Computed values

Calculations on the (100) surface plane of ScNbSi₂ (scandium niobium silicide) (Pmn2₁) (film 9.2 angstroms in thickness) with PBE yield a surface energy γ of 1.81 J/m2.

With PBE, we obtain for the (001) surface plane of NaCl-type calcium selenide (film 11.8 angstroms in thickness) a surface energy γ of 0.36 J/m2.

With SCAN, we obtain for the (010) surface of Ga3PAs2 (Imm2) (5.9 Å film) an electron affinity (EA) of 4.83 eV.

With PBE, we obtain for a neutral N vacancy in HfWCN (P3m1) (36-atom cell) a N(E) within ~0.4 eV of E_F of 0.407 states/eV per atom.

With PBE, we obtain for the (010) surface of Pb2O3 (P21/c) (11.5 Å film) an IP of 5.03 eV.

Calculations on ilmenite zinc metastannate with PBE+D3(BJ) yield a calculated energy band gap of 1.38 eV. Experiment gives it an optical gap of 3.7 eV (at an unstated temperature, by optical absorption).

With LDA, we obtain for a sheet of WTe2 (Pmn21) (2 layers) a workfunction of 4.64 eV. When WTe2 (Pmn21) is measured, the work function is 4.9 eV ((001) face, laser ARPES).

With PBE, we obtain for Zr substituting for Hf in C15 HfFe2 (Fd-3m) (12.5% Zr) a N(E) within ~0.4 eV of E_F of 0.814 states/eV per atom, a spin polarization P close to the Fermi level of -10.16 %, a net spin magnetic moment per cell of 25.62 μ_B and a maximum spin magnetic moment on a single atom of 1.880 μ_B.

Calculations on a 2D sheet of SnGeS₂Se₂ (Cm) (number of layers: 2) with LDA yield an IP of 6.01 eV.

Calculations on a 2D sheet of PtS₂ (platinum disulfide) (P3̄m1) (number of layers: 2) with PBEsol yield an IP of 5.61 eV.

Calculations on a 2D sheet of TaTe₂ (tantalum ditelluride) (P6₃/mmc) (number of layers: 4) with LDA (remark: doubtful) yield a workfunction of 5.28 eV.

With revPBE, we obtain for TiWRh₂ intermetallic (P4/mmm) a N(E) within ~0.4 eV of E_F of 0.904 states/eV per atom.